Calculated properties

| Crystal | Space group | System | Theory | Remark | Result | experiment |
|---|---|---|---|---|---|---|
| cubic CsO4Cl | - | +3.6% biaxial strain in the (111) plane, other dimensions held | SevenNet-l3i5 (machine-learned potential) | - | softest optical mode frequency at q = 0 (negative if unstable) -40.25 1/cm | - |
| NbV | Cmmm | +2.25% shear strain between [100] and [001] | DFT-PBE | - | nearest-neighbor distance averaged over all atoms 2.642 Å; smallest first-neighbour distance of vanadium 2.642 Å; largest V–ligand distance in the first coordination shell 3.210 Å | - |
| NbSiGeC | R3m | - | DFT-PBE | - | mass density 4.992 g/cm³; nearest-neighbor distance averaged over all atoms 2.067 Å; lattice constant a 3.499 Å; c 19.35 Å; average distance from the Nb site to its 3 nearest neighbors 2.131 Å | - |
| TaSi4C3Ge2 | R3m | - | r2SCAN+rVV10 | doubtful: it includes the strain energy of another functional's geometry | ΔHf 0.1 eV atom⁻¹ | - |
| WMoSe4 | - | 2D sheet | DFT (r2SCAN) | - | electron affinity 5.2 eV | - |
| GaVCGe | P3m1 | at 4.5 GPa | DFT-PBEsol | doubtful | highest spin moment of any atom 0.294 μB | - |
| MgO | - | +1.6% biaxial strain in the (001) plane | rigid-ion Morse (force field) | - | energy difference ΔE with respect to the unstrained lattice 4.605 meV/atom; mean in-plane stress (negative in compression) 4.643 GPa | - |
| zinc-blende SiGe | F-43m | - | DFT-PBEsol | - | VRH shear modulus G 56.32 GPa; Young's modulus (Voigt–Reuss–Hill average) 137.4 GPa; E − E(R3) -4.79 meV/atom | - |
| PbHg2ZnTe4 | P1 | - | DFT-PBEsol | - | computed E_gap 0.5 eV | - |
| ZrSeTe | - | 2D sheet | DFT-PBE | doubtful | VBM depth below vacuum 5.7 eV | - |
| RbPb2AsBr2 | P-6m2 | - | HSE03 | - | computed direct gap Eg,dir 0.389 eV | - |
| Li2TaNbS6 | R3 | +2% biaxial strain in the (0001) plane, other dimensions held | DFT-PBE | without LO-TO splitting | maximum zone-center phonon frequency (no LO-TO splitting) 435 1/cm | - |
| CaZn2P2 | P-3m1 | - | HSE06@PBE | - | computed E_gap 1.6 eV | - |
| TaMo2N3 | P-6m2 | +1% uniaxial strain along [0001] | DFT-PBEsol | - | lattice constant a 2.847 Å; c 17.27 Å; mass density 11.36 g/cm³; nearest-neighbor distance averaged over all atoms 2.179 Å; smallest first-neighbour distance of nitrogen 2.161 Å; largest N–ligand distance in the first coordination shell 2.216 Å | - |
| IrCoAl2 | Fm-3m | - | DFT (LDA) | - | near-Fermi-level density of states (DOS, window half-width ≈ 0.2 eV) 0.397 states/eV per atom; average electron speed at the Fermi level 3.643 10⁵ m/s | - |
| L21 Ni2MnSn | - | -2.25% biaxial strain in the (111) plane | revTPSS | - | near-Fermi-level density of states (DOS, window half-width ≈ 0.2 eV) 0.595 states/eV per atom; average electron speed at the Fermi level 4.767 10⁵ m/s; spin polarisation of the electronic states near the Fermi level -26.50 %; highest spin moment of any atom 3.477 μB | - |
| BiSbS3 | - | sheet, +2.4% biaxial strain in its plane | BLYP | - | VBM depth below vacuum 6.0 eV | - |
| Sr2PtWO6 | I4/m | - | DFT-PBE | - | mass density 7.723 g/cm³; nearest-neighbor distance averaged over all atoms 2.098 Å; lattice constant a 5.365 Å; c 9.715 Å; average distance from the W site to its 6 nearest neighbors 1.935 Å | - |
| Mo | - | - | DFT (r2SCAN) | - | volume per atom 16 A^3/atom | volume 15.57 Å³/atom (diffraction) |
| TaVO5 | I4mm | - | DFT-PBEsol | doubtful: the gap is so narrow that the bands may be crossed or inverted | computed direct gap Eg,dir 0.140 eV | - |
| MnFe3Ni4 | P2/m | - | LDA (VWN) | - | near-Fermi-level density of states (DOS, window half-width ≈ 0.2 eV) 1.036 states/eV per atom; spin polarisation of the electronic states near the Fermi level 21.58 %; highest spin moment of any atom 2.426 μB | - |
| Cs2SnSe3 | C2/m | - | DFT (r2SCAN) | - | volume per atom 41 A^3/atom | volume 41.20 Å³/atom (diffraction) |
| Ti | Fm-3m | - | EAM (force field) | - | volume per atom 18 A^3/atom | Ti (P63/mmc): volume 17.66 Å³/atom (diffraction) |
| SnSi7 | Amm2 | - | GLLB-SC | - | computed E_gap 0.5 eV | - |
| MgSn2O3 | Cmc21 | - | DFT-PBEsol | - | computed direct gap Eg,dir 2.361 eV | - |
| ZrMo3Fe3Si6 | Cmm2 | - | DFT-PBE | not the ground state | lattice constant a 5.107 Å; b lattice parameter 9.038 Å; c 8.128 Å; mass density 6.330 g/cm³; nearest-neighbor distance averaged over all atoms 2.512 Å; smallest first-neighbour distance of iron 2.466 Å | - |
| HfTa2Nb2N5 | I4/mmm | I4mm order with 0% unlike pairs | DFT (LDA) | - | near-Fermi-level density of states (DOS, window half-width ≈ 0.4 eV) 0.354 states/eV per atom | - |
| Hf4Se4TeS3 | - | sheet | DFT-PBE | doubtful | electron affinity 5.0 eV | - |
| CaHfCo5Ni5 | Cmm2 | -2.4% uniaxial strain along [010] | DFT (LDA) | - | computed E_gap 0.0 eV | - |
| Na2CoMnF7 | Imma | - | DFT (r2SCAN) | - | highest spin moment of any atom 3.820 μB | - |
| Rb6OBr4 | R-3c | on the lattice of Cs6OBr4 | HSE06+D3(BJ) | - | computed E_gap 2.6 eV | - |
| Pb4HfZrSn2O12 | Amm2 | +1% biaxial strain in the (100) plane, other dimensions held | DFT-PBEsol | - | mh* (harmonic average over directions) 0.649 m_0; energy difference ΔE with respect to the unstrained lattice 2.753 meV/atom; mean in-plane stress (negative in compression) 3.067 GPa | - |